DFT (r2SCAN) predicts that Nb2NiRuSn2 in I-42d has a ∂E_g/∂p of -3.8 meV/GPa, a calculated dE_g/d ln V of 0.62 eV, a calculated slope of the minimum direct gap vs. ln(V/V_0) of 0.64 eV and a bulk modulus (K) of 163 GPa.
DFT (r2SCAN) gives monoclinic K₃NaV₂O₇ in #12 a ∂E_g/∂p of 14.7 meV/GPa, a calculated dE_g/d ln V of -0.55 eV, a calculated slope of the minimum direct gap vs. ln(V/V_0) of -0.54 eV and a bulk modulus (K) of 37.4 GPa.
DFT (r2SCAN) predicts that rhombohedral Ba₂SrB₆O₁₂ in #167 has a ∂E_g/∂p of 95.0 meV/GPa, a calculated dE_g/d ln V of -3.91 eV, a calculated slope of the minimum direct gap vs. ln(V/V_0) of -4.29 eV and a bulk modulus (K) of 41.2 GPa.
DFT (r2SCAN) predicts that Y2GeMoO8 in I-4 has a ∂E_g/∂p of 11.6 meV/GPa, a calculated dE_g/d ln V of -1.79 eV, a calculated slope of the minimum direct gap vs. ln(V/V_0) of -2.51 eV and a bulk modulus (K) of 154 GPa.
r2SCAN+rVV10 gives orthorhombic Ba₃In₂P₄ in #58 a ∂E_g/∂p of 34.8 meV/GPa, a calculated dE_g/d ln V of -1.42 eV, a calculated slope of the minimum direct gap vs. ln(V/V_0) of -1.42 eV and a bulk modulus (K) of 40.9 GPa.
DFT (r2SCAN) gives tetragonal BaRh₄Sb₂O₁₂ in #87 a ∂E_g/∂p of 10.4 meV/GPa, a calculated dE_g/d ln V of -1.45 eV, a calculated slope of the minimum direct gap vs. ln(V/V_0) of -2.03 eV and a bulk modulus (K) of 139 GPa.
DFT (r2SCAN) gives orthorhombic SrIn₂O₄ (strontium indate) in #62 a ∂E_g/∂p of 41.2 meV/GPa, a calculated dE_g/d ln V of -6.01 eV, a calculated slope of the minimum direct gap vs. ln(V/V_0) of -5.52 eV and a bulk modulus (K) of 146 GPa.
r2SCAN+rVV10 predicts that Cs3Al2P3 in P21/m has a ∂E_g/∂p of -60.8 meV/GPa, a calculated dE_g/d ln V of 1.68 eV, a calculated slope of the minimum direct gap vs. ln(V/V_0) of 1.68 eV and a bulk modulus (K) of 27.6 GPa.
DFT (r2SCAN) predicts that cubic MgTiRhAl in #216 has a ∂E_g/∂p of 14.7 meV/GPa, a calculated dE_g/d ln V of -2.07 eV, a calculated slope of the minimum direct gap vs. ln(V/V_0) of -2.03 eV and a bulk modulus (K) of 140 GPa.
r2SCAN+U predicts that orthorhombic MgNiSnO₄ in #74 has a ∂E_g/∂p of 18.7 meV/GPa, a calculated dE_g/d ln V of -2.95 eV, a calculated slope of the minimum direct gap vs. ln(V/V_0) of -2.95 eV, a volume dependence of the magnetic moment, ∂ln m/∂ln V of 0.01 and a bulk modulus (K) of 158 GPa.
DFT (r2SCAN) predicts that orthorhombic Dy₂TiO₅ (remark: 4f levels left out) has a ∂E_g/∂p of 10.5 meV/GPa, a calculated dE_g/d ln V of -1.58 eV, a calculated slope of the minimum direct gap vs. ln(V/V_0) of -1.45 eV and a bulk modulus (K) of 151 GPa.
DFT (r2SCAN) gives tetragonal AgReO₄ (silver perrhenate) in #88 a ∂E_g/∂p of -104 meV/GPa, a calculated dE_g/d ln V of 5.00 eV, a calculated slope of the minimum direct gap vs. ln(V/V_0) of 4.17 eV and a bulk modulus (K) of 48.1 GPa. In the lab, it shows a bulk modulus of 31 GPa.
DFT (r2SCAN) predicts that rhombohedral BaPt(BO₃)₂ in #148 has a ∂E_g/∂p of 16.4 meV/GPa, a calculated dE_g/d ln V of -1.90 eV, a calculated slope of the minimum direct gap vs. ln(V/V_0) of -2.33 eV and a bulk modulus (K) of 115 GPa.
r2SCAN+rVV10 gives triclinic C₉H₉NO₂S in #2 a ∂E_g/∂p of -180 meV/GPa, a calculated dE_g/d ln V of 2.04 eV, a calculated slope of the minimum direct gap vs. ln(V/V_0) of 1.94 eV and a bulk modulus (K) of 11.3 GPa.
r2SCAN+U gives huntite-type gadolinium iron borate a ∂E_g/∂p of 15.9 meV/GPa, a calculated dE_g/d ln V of -2.74 eV, a calculated slope of the minimum direct gap vs. ln(V/V_0) of -2.81 eV, a volume dependence of the magnetic moment, ∂ln m/∂ln V of 0.03 and a bulk modulus (K) of 172 GPa.
r2SCAN+rVV10 predicts that orthorhombic Ba₂InSbTe₅ in #62 has a ∂E_g/∂p of -5.1 meV/GPa, a calculated dE_g/d ln V of 0.17 eV, a calculated slope of the minimum direct gap vs. ln(V/V_0) of 0.01 eV and a bulk modulus (K) of 32.5 GPa.
DFT (r2SCAN) predicts that monoclinic AgAlMo₂O₈ in #15 has a ∂E_g/∂p of -58.6 meV/GPa, a calculated dE_g/d ln V of 2.39 eV, a calculated slope of the minimum direct gap vs. ln(V/V_0) of 2.16 eV and a bulk modulus (K) of 40.8 GPa.
r2SCAN+U gives CrP2O7 in P21 a ∂E_g/∂p of 6.9 meV/GPa, a calculated dE_g/d ln V of -0.42 eV, a volume dependence of the magnetic moment, ∂ln m/∂ln V of 0.40 and a bulk modulus (K) of 61.5 GPa.
r2SCAN+rVV10 predicts that trigonal KMgRhCl₆ in #149 has a ∂E_g/∂p of -12.3 meV/GPa, a calculated dE_g/d ln V of 0.27 eV, a calculated slope of the minimum direct gap vs. ln(V/V_0) of -0.03 eV and a bulk modulus (K) of 21.6 GPa.
r2SCAN+U+rVV10 gives hexagonal Cs₃Cr₂Cl₉ in #194 a ∂E_g/∂p of -49.5 meV/GPa, a calculated dE_g/d ln V of 0.80 eV, a calculated slope of the minimum direct gap vs. ln(V/V_0) of 0.80 eV, a volume dependence of the magnetic moment, ∂ln m/∂ln V of 0.04 and a bulk modulus (K) of 16.2 GPa.
r2SCAN+rVV10 gives C7H3Cl2NO4 in P-1 a ∂E_g/∂p of -132 meV/GPa, a calculated dE_g/d ln V of 1.73 eV, a calculated slope of the minimum direct gap vs. ln(V/V_0) of 1.81 eV and a bulk modulus (K) of 13.1 GPa.
DFT (r2SCAN) predicts that triclinic Ba₂CrN₃ in #2 has a ∂E_g/∂p of -8.3 meV/GPa, a calculated dE_g/d ln V of 0.67 eV, a calculated slope of the minimum direct gap vs. ln(V/V_0) of 0.48 eV and a bulk modulus (K) of 80.0 GPa.
r2SCAN+rVV10 gives tetragonal Tl₂ZnSnTe₄ in #121 a ∂E_g/∂p of -179 meV/GPa, a calculated dE_g/d ln V of 4.97 eV, a calculated slope of the minimum direct gap vs. ln(V/V_0) of 3.77 eV and a bulk modulus (K) of 27.7 GPa.
DFT (r2SCAN) predicts that monoclinic copper oxyselenite has a ∂E_g/∂p of -2.0 meV/GPa, a calculated dE_g/d ln V of 0.11 eV, a calculated slope of the minimum direct gap vs. ln(V/V_0) of 0.38 eV, a volume dependence of the magnetic moment, ∂ln m/∂ln V of 0.05 and a bulk modulus (K) of 58.0 GPa. Measurements on Cu2O(SeO3) (cubic, P213) find a bulk modulus of 74.8 GPa (quoted from earlier high-pressure experiment).